First-principles data

delta-TiN (uniaxial strain ∥ [001]: +3%) was studied in DFT (PBEsol) (remark: without LO-TO splitting), where its ω_max(Γ) equals 546 cm⁻¹. Pd₈PI in P-4, #81 (uniaxial strain ∥ [110]: -1%) was studied in DFT (PBEsol), where its density of states N(E) averaged over approximately EF ± 0.2 eV equals 0.466 states/eV per atom. Within MACE-MPA-0 (machine-learned potential), TiBiFe₂O₆ (titanium bismuth iron oxide) in R3, #146 is found to have an isotropic shear modulus μ (Hill approximation) of 32.44 GPa, a polycrystalline Young's modulus (Hill) of 89.50 GPa, an elastic stiffness c11 of 201.5 GPa, an elastic stiffness c12 of 105.5 GPa, an elastic stiffness c13 of 88.37 GPa and an elastic stiffness c33 of 160.2 GPa. Within AM05, wurtzite GaAs (uniaxial strain ∥ [0001]: +2.4%) is found to have an elastic strain energy of 5.572 meV per atom and an axial stress under uniaxial loading (tensile positive) of 3.145 GPa. Within DFT (r2SCAN), TiAl in P4/nmm is found to have an atomic volume of 16.3 Å³/atom. Within DFT (PBE), SrFe₂HfO₆ (strontium iron hafnium oxide) in R32, #155 (remark: not the ground state) is found to have a formation energy from the elements of -2.09 eV atom⁻¹. MgO in Fm-3m was studied in DFT (PBEsol), where its atomic volume equals 9.4 Å³/atom. Experimentally, it has a volume of 9.34 Å³/atom (296 K, diffraction). Na2TaNbO6 in R-3 was studied in HSE06@PBE, where its calculated band gap equals 4.14 eV. Y₂O₃ (yttrium oxide) in R-3c, #167 (-1.6% (11-20) biaxial strain) was studied in DFT (PBE), where its relative change in the (11-20) interplanar spacing equals 1.306 %. Within DFT (PBEsol), ordered ZnS₀.₅Se₀.₅ in P3m1, #156 (remark: doubtful: it includes the strain energy of another functional's geometry) is found to have a formation energy from the elements of -0.73 eV atom⁻¹. Co2PtSi6 in P-3m1 was studied in MACE-MPA-0 (machine-learned potential), where its lowest Γ-point phonon frequency excluding acoustic modes (imaginary reported as negative) equals 60.95 cm⁻¹. PtZrP₂Cl₂ in P2/m, #10 was studied in DFT (r2SCAN), where its unit-cell edge length a equals 5.981 angstrom, its lattice parameter b equals 3.904 angstrom, its unit-cell edge length c equals 6.095 angstrom, its crystallographic density Dx equals 5.575 g/cm^3, its mean nearest-neighbour distance equals 2.384 angstrom and its β (conventional cell) equals 118.7 degrees. BiCl3 in Pm-3m (-1% biaxial strain in the (001) plane) was studied in DFT (PBEsol), where its calculated band gap equals 0.92 eV. Within DFT (PBE), CaPbTi₂O₆ (calcium lead titanium oxide) in P4mm, #99 (at 10 gigapascals) (remark: doubtful) is found to have an electron effective mass m* of 0.65 m_e. Within DFT (PBEsol), NaNbO3 in R3m (+0.8% uniaxial strain along [0001]) is found to have an electron effective mass m* of 0.82 m_e. Within DFT (PBE), Mg₈Fe₃Sn intermetallic in P6₃cm, #185 is found to have a largest local spin magnetic moment μ_spin of 2.330 μ_B.